Calculated properties

In experiments on unstrained MgGeN2 (Pna21), the density is 4.41 g/cm³ (X-ray density, X-ray powder diffraction). Calculations on MgGeN2 (P3m1) (+1% biaxial strain in the (0001) plane) with DFT (PBEsol) yield a cell parameter a of 3.241 Å, a c of 5.343 Å, a mass per unit volume of 4.269 g/cm³, a ⟨dNN⟩ of 1.883 Å, a minimum first-shell coordination distance d_min of Ge of 1.762 Å and a d_max from Ge to its first coordination shell of 2.010 Å.
As measured, unstrained ZrN (NaCl type, Fm-3m) has a density of 7.349 g/cm³ (X-ray density). Calculations on zirconium(III) nitride (No. 194) ((11-20) in-plane biaxial strain of -0.5%) with r2SCAN meta-GGA yield a cell parameter a of 3.177 Å, a c of 5.461 Å, a mass per unit volume of 7.293 g/cm³, a ⟨dNN⟩ of 2.283 Å, a minimum first-shell coordination distance d_min of Zr of 2.283 Å and a d_max from Zr to its first coordination shell of 2.293 Å.
With DFT (PBEsol), we obtain for GaSc6N7 (No. 71) a cell parameter a of 3.142 Å, a unit cell dimension b of 4.467 Å, a c of 21.89 Å, a mass per unit volume of 4.730 g/cm³, a ⟨dNN⟩ of 2.208 Å and a minimum first-shell coordination distance d_min of N of 2.173 Å.
Calculations on MgCoO2 (Pmmm) with DFT-LDA yield a cell parameter a of 2.852 Å, a unit cell dimension b of 2.969 Å, a c of 4.156 Å, a mass per unit volume of 5.437 g/cm³, a ⟨dNN⟩ of 2.059 Å and a minimum first-shell coordination distance d_min of Mg of 2.059 Å.
With PBE+D3(BJ), we obtain for Sn2VS3Se3 (No. 156) a cell parameter a of 3.615 Å, a c of 17.45 Å, a mass per unit volume of 5.225 g/cm³ and a ⟨dNN⟩ of 2.571 Å.
With PBE+D3(BJ), we obtain for AlB5N6 (No. 38) a cell parameter a of 6.447 Å, a unit cell dimension b of 2.590 Å, a c of 13.76 Å, a mass per unit volume of 2.387 g/cm³ and a ⟨dNN⟩ of 1.475 Å.
Calculations on YSc3Al2N6 (C2) with DFT (PBE) yield a cell parameter a of 5.534 Å, a unit cell dimension b of 9.384 Å, a c of 5.526 Å, a mass per unit volume of 4.485 g/cm³, a ⟨dNN⟩ of 2.139 Å and a β angle of the conventional unit cell of 111.0 degrees.
Calculations on GaB2PAs2 (No. 156) with r2SCAN meta-GGA yield a cell parameter a of 3.536 Å, a c of 8.760 Å, a mass per unit volume of 4.766 g/cm³ and a ⟨dNN⟩ of 2.077 Å.
With PBE+D3(BJ), we obtain for AlB5N3P3 (No. 5) a cell parameter a of 8.376 Å, a unit cell dimension b of 4.820 Å, a c of 8.726 Å, a mass per unit volume of 2.063 g/cm³, a ⟨dNN⟩ of 1.605 Å and a β angle of the conventional unit cell of 99.27 degrees.
Calculations on Ti2NbZrSi4 (No. 47) (at p = 2.5 GPa) with r2SCAN meta-GGA yield a cell parameter a of 3.646 Å, a unit cell dimension b of 4.472 Å, a c of 7.569 Å, a mass per unit volume of 5.277 g/cm³, a ⟨dNN⟩ of 2.597 Å and an average nearest-neighbor distance at the 12-coordinate Zr site of 2.854 Å.
When CsO (Immm) is measured, a = 4.322 Å (experimental cell quoted beside DFT, on the paper's own axes) and the density is 4.74 g/cm³ (powder, X-ray density). With DFT (PBE), we obtain for caesium peroxide (No. 71) a cell parameter a of 4.397 Å, a unit cell dimension b of 6.573 Å, a c of 7.648 Å, a mass per unit volume of 4.474 g/cm³, a ⟨dNN⟩ of 2.249 Å and a minimum first-shell coordination distance d_min of Cs of 2.979 Å.
With DFT (PBE), we obtain for Sc3AlN4 (R-3m) a cell parameter a of 3.129 Å, a c of 30.49 Å, a mass per unit volume of 4.199 g/cm³ and a ⟨dNN⟩ of 2.196 Å.
With DFT (PBE), we obtain for Zn5CdO6 (No. 8) (uniaxial [100] strain of -1%) a cell parameter a of 12.16 Å, a unit cell dimension b of 3.343 Å, a c of 7.974 Å, a mass per unit volume of 5.666 g/cm³, a ⟨dNN⟩ of 2.013 Å and a minimum first-shell coordination distance d_min of O of 1.972 Å.
With r2SCAN meta-GGA, we obtain for ZrHf3N4 (No. 12) (uniaxial [010] strain of -1.5%) a cell parameter a of 10.69 Å, a unit cell dimension b of 3.153 Å, a c of 5.577 Å, a mass per unit volume of 12.26 g/cm³, a ⟨dNN⟩ of 2.242 Å and a minimum first-shell coordination distance d_min of N of 2.222 Å.
Calculations on Sn4GeSi3 (R3m) (+0.5% biaxial strain in the (0001) plane) with DFT (PBEsol) yield a cell parameter a of 4.245 Å, a c of 42.10 Å, a mass per unit volume of 4.790 g/cm³, a ⟨dNN⟩ of 2.558 Å, a minimum first-shell coordination distance d_min of Ge of 2.535 Å and a d_max from Ge to its first coordination shell of 2.647 Å.
With PBE+U, we obtain for Na2MnSiO5 (P4/nmm) a cell parameter a of 6.448 Å and a c of 5.176 Å.